Computed values

Calculations on F6HgInRb (P312, #149) with LDA (remark: doubtful: it includes the strain energy of another functional's geometry) yield an energy of formation of -2.4 eV/atom. Calculations on AlB2-type B2Hf (+1% uniaxial strain along [1-100]) with r²SCAN yield a density of states within about 0.2 eV of the Fermi level of 0.091 states/eV per atom, an energy relative to the unstrained cell of 1.783 meV/atom and a uniaxial stress, positive in tension of 5.696 GPa. Calculations on O2Pd (P63mc, #186) (+1.5% biaxial strain in the (0001) plane, other dimensions held) with HSE06+D3(BJ) yield a calculated smallest direct gap of 2.884 eV. Calculations on MgIn2Sc3Cu6 (Immm) with r²SCAN yield a density of 6.638 g/cm³, a mean distance to the nearest neighbour of 2.716 Å, a lattice constant a of 4.489 Å, a lattice constant b of 6.359 Å, a lattice constant c of 13.50 Å and a mean distance from Mg to its 8 nearest neighbours of 2.691 Å. Calculations on CuPRu (F-43m, #216) with r²SCAN+SOC yield an energy of formation of -0.3 eV/atom. With HSE06, we obtain for PtAu3 (C2/m) an energy of formation of 0.0 eV/atom. Calculations on LiTlS (P3m1) (+3.38% shear strain between [0001] and [1-100]) with HSEsol yield a calculated smallest direct gap of 2.475 eV. Calculations on CuInO3SSr2 (P4/nmm, #129) (+1.6% biaxial strain in the (001) plane) with r²SCAN+D3(BJ)-ATM yield an energy relative to the unstrained cell of 4.737 meV/atom and a mean in-plane stress, positive in tension of 2.896 GPa. Calculations on Se2Ti (Pbcn, #60) (-1.6% biaxial strain in the (001) plane) with PET-OMAD-S (machine-learned potential) yield a volume of 20 Å³/atom. In experiments on unstrained Se2Ti (P-3m1), the volume is 21.60 Å³/atom (diffraction). With GGA-PBEsol, we obtain for ordered Ba2Zn0.5Cd0.5 (Cmmm, #65) a density of states within about 0.2 eV of the Fermi level of 1.067 states/eV per atom, a shear modulus (Hill average) of 10.53 GPa, a Young's modulus (Hill average) of 25.85 GPa, a Poisson's ratio (Hill average) of 0.228, a longitudinal speed of sound in a polycrystal of 2.498 km/s and a transverse speed of sound in a polycrystal of 1.484 km/s. Calculations on VInF3 (Pm-3m) with rSCAN yield a net moment of 0.0 μB/atom. With LDA, we obtain for rhombohedral Sb2Te3 (+3.6% shear strain between [11-20] and [0001]) (remark: without LO-TO splitting) a top optical phonon of 169 cm-1. As measured, unstrained Sb2Te3 (rhombohedral, R-3m) has a highest zone-centre phonon of 165 cm⁻¹ (Raman spectroscopy). Calculations on Heusler Ga2IrLi with AM05 yield a density of states within about 0.2 eV of the Fermi level of 0.378 states/eV per atom and a mean Fermi velocity of 8.255 10⁵ m/s. Calculations on ScZrRh2 (Fm-3m) with r²SCAN yield an energy of formation of -1.0 eV/atom. With HSE06, we obtain for Au2GeSb (R-3m, #166) an energy of formation of 0.1 eV/atom. Calculations on Mo2PtS6 (C2/m, #12) with r²SCAN+rVV10 yield a bulk modulus of 53 GPa.